First-principles data

Formula & Symmetry & Case & Functional & Remark & Result & experiment \\
\hline
CsRbPtGe & P21/m & - & r2SCAN+rVV10 & - & volume 37 Å³ per atom & - \\
Ca3Ni7In2 & R3m & (0001) surface, no spin & r²SCAN & - & surface energy 1.0 J/m² & - \\
ThIrIn & P-62m & (11-21) surface & RPBE & - & adsorption energy of C by RPBE 2.75 eV & - \\
Rh3Ir2Sn2P & I4mm & - & r²SCAN & - & net moment 0.0 μB per atom & - \\
orthorhombic Bi$_{2}$O$_{2}$S & Pnnm & - & r2SCAN+D4 & - & volume 18 Å³ per atom & - \\
Y2Al5C5 & P-6m2 & - & r²SCAN & - & energy of formation -0.3 eV per atom & - \\
tetragonal RaCaSbH & P4/nmm & - & r2SCAN+rVV10 & - & energy of formation -1.0 eV per atom & - \\
orthorhombic AcRu$_{2}$B$_{2}$ & Fddd & - & GGA-PBE & - & density 9.46 g/cm³; energy above competing phases -61 meV/atom; cohesive energy 6.39 eV/atom; states at Fermi level 0.46 per eV per atom & - \\
orthorhombic KSc$_{2}$F$_{7}$ & Cmmm & - & r²SCAN & - & shear modulus 38 GPa; Young's modulus 99 GPa & - \\
rhombohedral Sr$_{3}$YScO$_{6}$ & R$\bar{3}$c & - & r²SCAN & - & net moment 0.0 μB per atom & - \\
hexagonal AuPbSn(10$\bar{1}$2) surface & P6$_{3}$mc & - & r2SCAN+rVV10 & perhaps lowered by a distortion & surface energy 0.6 J/m² & - \\
10 µm of 3C-SiC, doped to 2e16 cm⁻³ & - & - & Quantum ESPRESSO (PBE) & an upper limit & log10 of the tunnelling current at breakdown -20 A/cm² & - \\
rhombohedral NaVN$_{2}$ & R$\bar{3}$m & - & r²SCAN & - & volume 10 Å³ per atom & - \\
BAs doped to 10^18.9 cm⁻³ with silicon, grown at 825 °C in 10^0 bar of hydrogen with the anion chemical potential a fraction 0 of the way from the anion-poor to the anion-rich limit, and subsequently annealed at 600 °C & - & - & HSE06 (33% exact exchange in cubic BN) defect energies in mass action & in holes, at the solubility limit & log10 of the doping limit per cm³ 18.35 & - \\
CsYNi4As4 & P4/nmm & (001) surface, another cut, no spin & r²SCAN & - & surface energy 0.5 J/m² & - \\
as-grown Si:Ga (Ga concentration 10^19.8 cm⁻³, growth at 1000 °C) & - & - & VASP (PBEsol) & - & log10 of the holes per cm³ 19.80; log10 of the compensating charge per cm³ 13.8; log10 of the solubility per cm³ 20.06; supersaturation -0.0870 eV & - \\
hexagonal BaMgGa$_{2}$C$_{6}$ & P6mm & - & r²SCAN & - & energy of formation -0.1 eV per atom & - \\
(111)-oriented diamond functionalized with a 2:1 mixed monolayer of hydrogen and OH & - & - & GGA-PBEsol & - & grafting energy 0.307 eV per site & - \\
sulvanite-type Cu$_{3}$TaS$_{4}$ & - & - & r2SCAN+rVV10 & - & volume 20 Å³ per atom & - \\
orthorhombic Ag$_{3}$SbS$_{4}$ & Pmn2$_{1}$ & - & HSE & - & calculated least direct gap 1.19 eV & - \\
Hg7P4Cl6 & Pa-3 & - & HSE & - & calculated band gap 3.0 eV & - \\
rhombohedral LiCd$_{7}$PdRh$_{15}$O$_{32}$ & R3m & - & HSE & - & calculated band gap 1.4 eV & - \\
tetragonal ZrGeSb(001) surface & I4/mmm & - & r2SCAN+rVV10 & - & work function 5.2 eV & - \\
monoclinic CaAl$_{2}$O$_{4}$ & P2$_{1}$/m & compare: structure & GGA-PBEsol & - & volume in PBEsol 10.76 Å³ per atom; formation energy in PBEsol -3.117 eV per atom & CaAl2O4 (P21/c): volume = 12.73 Å³/atom (diffraction), formation enthalpy = -2327 kJ/mol (298 K) \\